Simulation summary

Q: What does GW (G0W0 from PBE) give for rock-salt SrTe (-1% uniaxial strain along [111])?
A: The theoretical lowest direct band-gap energy E_dir is 3.643 eV.
In experiments on unstrained SrTe (Fm-3m), the smallest direct gap is 3.6 eV (optical spectroscopy).

Task: estimate the r2SCAN+D3(BJ)+SOC result for ThPd intermetallic in #62 (+1.5% biaxial strain in the (001) plane).
Answer: density of states N(E) averaged over approximately EF ± 0.2 eV 0.782 states/eV per atom

Q: What does r²SCAN give for rock-salt CsF (+2% biaxial strain in the (001) plane)?
A: The E_strained − E_unstrained is 2.909 meV atom⁻¹ and the average in-plane stress (tensile positive) is 1.011 GPa.

Q: What does GGA-PBE give for Heusler MnNi2Ge in Fm-3m (at 2.5 GPa)?
A: The unit-cell parameter a is 5.778 angstrom, the crystallographic density Dx is 8.434 g/cm³, the average nearest-neighbour interatomic distance is 2.502 angstrom, the shortest Ge nearest-neighbour distance is 2.502 angstrom, the longest Ge bond length in the first coordination shell is 2.502 angstrom and the (V − V0)/V0 is -1.499 %.
Experiment gives MnNi2Ge (L2_1 Heusler, cubic, Fm-3m) at ambient pressure a = 5.822 Å (300 K, x-ray diffraction).

Q: What does CHGNet 0.3.0 (machine-learned potential) give for a sheet of NbSe2 (remark: without LO-TO splitting)?
A: The highest phonon wavenumber at q = 0 (without LO–TO splitting) is 210 cm-1.

Q: What does MACE-MPA-0+D3(BJ) (machine-learned potential) give for SnGeSi2O8 in #35 (+3.6% uniaxial strain along [100], other dimensions held)?
A: The E_strained − E_unstrained is 17.50 meV atom⁻¹ and the applied uniaxial stress (σ > 0 for tension) is 15.77 GPa.

Task: estimate the DFT-LDA result for the aluminum gallium arsenide AlGa2As3 in #156.
Answer: bulk modulus 74 GPa

Q: What does MACE-MPA-0 (machine-learned potential) give for KPtS6I in #149 (+1.5% biaxial strain in the (10-10) plane)?
A: The E_strained − E_unstrained is 1.117 meV atom⁻¹ and the average in-plane stress (tensile positive) is 0.391 GPa.

Task: estimate the r²SCAN result for the titanium cobalt aluminum nitride Ti4CoAlN2 in #187 (+1.5% uniaxial strain along [0001]).
Answer: density of states N(E) averaged over approximately EF ± 0.2 eV 0.747 states/eV per atom, E_strained − E_unstrained 2.348 meV atom⁻¹ and applied uniaxial stress (σ > 0 for tension) 4.344 GPa

Task: estimate the GGA-PBE result for the zinc hafnium tin oxide Zn2HfSnO6 in #146 (-1.5% uniaxial strain along [0001]).
Answer: E_strained − E_unstrained 1.603 meV atom⁻¹, applied uniaxial stress (σ > 0 for tension) -2.676 GPa and directional harmonic mean hole mass ⟨1/mh*⟩⁻¹ 4.746 mₑ

Task: estimate the GGA-PBEsol result for KLiMn3O6 in C2 (at 12 GPa).
Answer: longest O bond length in the first coordination shell 2.103 angstrom and (V − V0)/V0 -11.26 %

Q: What does GGA-PBEsol give for TiTa2NbCo8 intermetallic in #156?
A: The net magnetic moment μ is 0.27 μB/atom.

Q: What does DFT-LDA give for the mercury sulfide HgS in #186?
A: The lowest zone-centre optic mode frequency (negative when imaginary) is 21.57 cm-1.

Task: estimate the PBE+D3(BJ) result for HgBrI in #115.
Answer: Voigt–Reuss–Hill shear modulus 4.99 GPa, E_VRH 13.44 GPa, elastic tensor component C11 31.38 GPa, elastic tensor component C12 5.91 GPa and elastic tensor component C13 12.15 GPa

Q: What does GGA-PBE give for the strontium titanium tin oxide Sr2TiSnO6 in #123 (remark: doubtful)?
A: The directional harmonic mean hole mass ⟨1/mh*⟩⁻¹ is 1.140 mₑ.

Q: What does MACE-MPA-0 (machine-learned potential) give for FeNiB in Amm2 (+1.5% uniaxial strain along [001], other dimensions held)?
A: The E_strained − E_unstrained is 2.596 meV atom⁻¹ and the applied uniaxial stress (σ > 0 for tension) is 6.021 GPa.

Q: What does RPBE+D3 give for Au2Ga2Se3Te in P3m1 (on the lattice of In2Ga2Se3Te)?
A: The density of states N(E) averaged over approximately EF ± 0.2 eV is 0.538 states/eV per atom.

Q: What does MACE-MPA-0 (machine-learned potential) give for BaSrZrTiO6 in #25 (+1.5% biaxial strain in the (001) plane)?
A: The mean atomic volume is 14.4 Å3/atom.

Task: estimate the GGA-PBEsol result for InScN2 in P3m1 (on the lattice of InAlN2).
Answer: lowest zone-centre optic mode frequency (negative when imaginary) 79.76 cm-1 and direction-averaged optical dielectric constant 6.497

Task: estimate the GGA-PBE result for TiWRh4 intermetallic in #216 (on the lattice of TiWCo4).
Answer: average nearest-neighbour interatomic distance 2.474 angstrom and avg. NN distance at the Rh site (6 neighbors) 2.341 angstrom

Q: What does GGA-PBEsol give for the potassium zirconium tungsten selenide K2ZrWSe6 in #123?
A: The density of states N(E) averaged over approximately EF ± 0.2 eV is 0.479 states/eV per atom.

Q: What does r²SCAN give for cubic SrZrO3 in #221 (remark: doubtful)?
A: The directional harmonic mean hole mass ⟨1/mh*⟩⁻¹ is 1.280 mₑ.

Task: estimate the DFT-LDA result for CsCl-type TiRu.
Answer: density of states N(E) averaged over approximately EF ± 0.2 eV 0.263 states/eV per atom and average band velocity magnitude at EF 7.079 10⁵ m/s

Task: estimate the r²SCAN result for CaHf2O5 in Cmcm (remark: doubtful).
Answer: directional harmonic mean hole mass ⟨1/mh*⟩⁻¹ 1.623 mₑ